First-principles data

Formula	Space group	System	Theory	Remark	Result	expt.
InGaAl3As5	Imm2	-	GFN1-xTB (tight binding)	-	mean atomic volume 22.9 Å³ per atom	-
monoclinic ordered KCl0.5Br0.5	C2/m	+6.75% shear, axes [100] and [010]	PBEsol	-	directionally averaged hole effective mass (harmonic mean) 1.521 m0; strain energy 7.097 meV/atom; τ 1.033 GPa	-
tetragonal VO2	P4_2/mnm	in the SnO2 lattice	PBE	without LO-TO splitting	ω_max(Γ) 425 cm⁻¹	unstrained VO2 (low-temperature phase, P21/c): highest zone-centre phonon 710 cm⁻¹ (infrared-active, E perpendicular to a_m, infrared spectroscopy)
BaSrTi2O6	P4/mmm	+1.2% uniaxial strain along [100]	HSE06	-	computed VBM–CBM gap 3.18 eV	Ba0.5Sr0.5TiO3 (alloy, Pm-3m): optical gap 3.05 eV (film, spin-coated at 5500 rpm on Si, annealed at 850 C, Tauc plot from reflectance)
orthorhombic W2Ag	Fmmm	under uniaxial strain of +1.5% in the [100] direction, other dimensions fixed	SCAN	-	density of states within about 0.2 eV of the Fermi energy 0.684 states/eV per atom; average Fermi velocity 5.385 10⁵ m/s	-
orthorhombic PtPdSi2	Pmn2_1	(001) biaxial strain, ε = -1%	PBE	-	mean atomic volume 15.1 Å³ per atom	-
monoclinic ZrTa2IrSi4	Pm	-	PBE	doubtful: it includes the strain energy of another functional's geometry	formation energy from the elements -0.44 eV/atom	-
alpha-quartz GeO2	P3_221	ε_[1-100] = -1.5%, uniaxial	HSE06@PBE	-	computed smallest valence-to-conduction band gap at the same k-point 5.332 eV	unstrained GeO2 (hexagonal, quartz type, P3121): band gap 6.6 eV
Al	-	-	r2SCAN	-	elastic stiffness coefficient c44 48.68 GPa; Poisson's ratio (Voigt–Reuss–Hill average) 0.294; longitudinal sound speed in the polycrystalline material 7.346 km s⁻¹; shear sound speed (polycrystalline) 3.970 km s⁻¹; θ_D from the mean sound velocity 525.0 K	C44 29 GPa (face-centred cubic, literature experiment), Poisson's ratio 0.33 (>99.5% pure), longitudinal speed of sound 6260 m/s (from measured elastic properties), transverse speed of sound 3.04 km/s (polycrystal, 295 K), Debye temperature 428 K (referred to 0 K)
tetragonal Gd2O2Se	I4/mmm	-	PBEsol	-	softest optical mode frequency at q = 0 (negative if unstable) 64.42 cm⁻¹	-
L12 NbRu3	-	-	MACE-MPA-0 (machine-learned potential)	-	longitudinal sound speed in the polycrystalline material 5.893 km s⁻¹; shear sound speed (polycrystalline) 3.002 km s⁻¹; θ_D from the mean sound velocity 405.4 K	-
monoclinic Lu4AlNbO10	Cc	-	PBE	-	smallest first-neighbour distance of aluminum 1.776 Å; distance from aluminum to the furthest atom in its first coordination sphere 1.815 Å	-
monoclinic ZrNb5	P2/m	under uniaxial strain of +1.5% in the [010] direction, other dimensions fixed	ADP (force field)	-	strain energy 2.162 meV/atom; uniaxial stress (tension positive) 2.495 GPa	-
orthorhombic Ge2Si	Pmn2_1	under uniaxial strain of -4.5% in the [001] direction, other dimensions fixed	MACE-MPA-0 (machine-learned potential)	-	strain energy 16.80 meV/atom; uniaxial stress (tension positive) -5.468 GPa	-
LiScNb2O6	P4/mmm	-	PW91	-	density of states within about 0.2 eV of the Fermi energy 0.532 states/eV per atom	-
Na4SnO3	Cc	-1.6% biaxial strain in the (100) plane	PBEsol	-	computed VBM–CBM gap 1.84 eV	-
hexagonal Co5Cu3	P-6m2	(0001) biaxial strain, ε = +1.2%	PBE	-	net magnetic moment μ 1.04 μB per atom	-
ZrTiSi2	Pmmn	on the lattice of ZrTiGe2	PBE	-	computed VBM–CBM gap 0.00 eV	-
trigonal GeSi2	P3m1	-	PBEsol	-	mean atomic volume 20.8 Å³ per atom	-
trigonal GaBN2	P3m1	-	PBEsol	-	softest optical mode frequency at q = 0 (negative if unstable) 259.3 cm⁻¹; relative permittivity ε_r (electronic contribution, averaged over directions) 5.460; static refractive index n(0) averaged over directions 2.337; birefringence n_∥ − n_⊥ relative to the optic axis 0.085	-
tetragonal Sr2ZrHfO6	P4/mmm	at 4 GPa	r2SCAN	-	computed smallest valence-to-conduction band gap at the same k-point 4.360 eV	-
Sr2ZrSnO6	C2/m	-0.75% biaxial strain in the (001) plane	HSE06@PBE	-	computed smallest valence-to-conduction band gap at the same k-point 5.659 eV	-
L12 FeNi3	Pm-3m	ε_[111] = +1.5%, uniaxial	EAM (force field)	-	mean atomic volume 10.5 Å³ per atom	unstrained FeNi3 (Pm-3m): volume 11.14 Å³/atom (diffraction)
rhombohedral La2CuSnO6	R-3	-	SevenNet-l3i5 (machine-learned potential)	-	softest optical mode frequency at q = 0 (negative if unstable) -42.62 cm⁻¹	-
Pt	Fm-3m	-	PW91	doubtful	density of states within about 0.4 eV of the Fermi energy 1.547 states/eV per atom	-
orthorhombic CoGe2	Cmce	at 4 GPa	PBEsol	-	distance from germanium to the furthest atom in its first coordination sphere 2.957 Å; dilatation ΔV/V -2.504 %	-
rhombohedral GaScO3	R-3c	-	r2SCAN	-	computed smallest valence-to-conduction band gap at the same k-point 3.921 eV	-
cubic LaFe2	Fd-3m	AFM, alternating (001) planes	PBEsol	-	density of states within about 0.2 eV of the Fermi energy 2.092 states/eV per atom; maximum site-projected spin moment 1.452 Bohr magnetons	-
cubic K3MoCl6	Fm-3m	-	AM05	-	maximum site-projected spin moment 2.374 Bohr magnetons	-
L10 PtPd	-	(001) biaxial strain, ε = +0.75%	PBE	-	softest optical mode frequency at q = 0 (negative if unstable) 142.1 cm⁻¹	-
hexagonal NiCu	P-6m2	-	PBEsol	-	average Fermi velocity 3.442 10⁵ m/s; direction-averaged ω_p 5.459 eV; ħω_p,ab 5.847 eV; unscreened plasma frequency along c 4.587 eV; orientation-averaged ρλ product 6.763 10⁻¹⁶ Ω m²; in-plane ρλ product 5.731 10⁻¹⁶ Ω m²	-
WC-type ZrTe	-	(0001) biaxial strain, ε = +0.75%	MACE-MPA-0 (machine-learned potential)	-	softest optical mode frequency at q = 0 (negative if unstable) 172.0 cm⁻¹	-